Simulation summary

With DFT-PBE, we obtain for monoclinic C3 Nb4 Ta2 in C2/m (C2/m order with 44% unlike pairs) a V/N of 14 Å³ per atom. With DFT (LDA), we obtain for tetragonal Cl1 P1 Zr1 in P-4m2 a V/N of 20 Å³ per atom. With SevenNet-l3i5 (machine-learned potential), we obtain for hexagonal C3 Mo2 Ti1 in P-6m2 (+1.5% biaxial strain in the (0001) plane) a V/N of 11 Å³ per atom. Calculations on Ba3TaTi2O9 in P4/mmm (at 3 GPa) with SevenNet-0 (machine-learned potential) yield a V/N of 13 Å³ per atom. Calculations on tetragonal Ge5 N8 Si1 in I-4 (+1% biaxial strain in the (001) plane) with DFT-PBEsol yield a V/N of 11 Å³ per atom. Calculations on TlAl7 in R-3m with PET-OMAD-S (machine-learned potential) yield a V/N of 18 Å³ per atom. Calculations on fcc Fe with PET-OMat-S (machine-learned potential) (remark: not the ground state) yield a V/N of 10 Å³ per atom. Measurements on it find a volume of 11.89 Å³/atom (diffraction). Calculations on tetragonal Al1 As1 Mn2 Sc1 in I4mm (spins ferromagnetic) with DFT (LDA) yield a V/N of 15 Å³ per atom. Calculations on tetragonal O2 Ru1 in P42/mnm (-3.6% biaxial strain in the (001) plane) with DFT-PBEsol yield a V/N of 10 Å³ per atom. When unstrained O2 Ru1 (P42/mnm) is measured, the volume is 10.46 Å³/atom (diffraction). Calculations on monoclinic La1 O8 Sc1 Ta2 in Cm (+1.5% uniaxial strain along [001]) with DFT-PBEsol yield a V/N of 13 Å³ per atom. Calculations on hexagonal Cd1 Na2 O4 Sn1 in P-6m2 with MACE-MPA-0 (machine-learned potential) yield a V/N of 15 Å³ per atom. With DFT-PBE, we obtain for hexagonal O2 Si1 in P6322 (at 2 GPa) a V/N of 15 Å³ per atom. As measured, O2 Si1 (P3221) at ambient pressure has a volume of 12.55 Å³/atom (diffraction). With PET-OMAD-S (machine-learned potential), we obtain for TaNb2WC2 in P3m1 (P3m1 order with 40% unlike pairs) a V/N of 13 Å³ per atom. With DFT-PBEsol, we obtain for As2GaN3 in Pm a V/N of 13 Å³ per atom. Calculations on V2Ti2CN in Pm with MACE-MPA-0 (machine-learned potential) yield a V/N of 12 Å³ per atom. Calculations on rhombohedral As5 B2 In3 in R3m with PET-OMat-S (machine-learned potential) yield a V/N of 23 Å³ per atom. Calculations on NbTi3Si2Ge2 in Pmm2 (+1.6% biaxial strain in the (001) plane) with DFT-r2SCAN yield a V/N of 16 Å³ per atom. Calculations on tetragonal Ag1 As2 Ba1 Rh1 in I-4m2 with SevenNet-l3i5 (machine-learned potential) yield a V/N of 22 Å³ per atom. Calculations on rhombohedral Bi1 Sb1 Te3 in R3m with PET-OMat-S+D3(BJ) (machine-learned potential) yield a V/N of 33 Å³ per atom. Calculations on trigonal S1 Zn1 in P3m1 (-3.6% biaxial strain in the (0001) plane) with DFT-PBE yield a V/N of 19 Å³ per atom. Measurements on unstrained S1 Zn1 (P63mc) find a volume of 19.81 Å³/atom (diffraction). With MACE-MPA-0+D3(BJ) (machine-learned potential), we obtain for Te-I (+1.5% uniaxial strain along [11-20]) (remark: doubtful: it relaxed to a cell whose proportions differ from the given one's by over 8%) a V/N of 31 Å³ per atom. In the lab, unstrained Te (P3121) shows a volume of 34.00 Å³/atom (diffraction). With MACE-MPA-0 (machine-learned potential), we obtain for monoclinic Ni1 Si4 Ti3 in Pm (+0.5% uniaxial strain along [010]) a V/N of 14 Å³ per atom. With DFT-PBE, we obtain for orthorhombic Bi1 O4 Ta1 in Cmmm a V/N of 15 Å³ per atom. Measurements on Bi1 O4 Ta1 (Pnna) find a volume of 13.72 Å³/atom (diffraction). With PBE+D3, we obtain for Ga1 N1 a V/N of 12 Å³ per atom. In the lab, Ga1 N1 (P63mc) shows a volume of 11.52 Å³/atom (diffraction).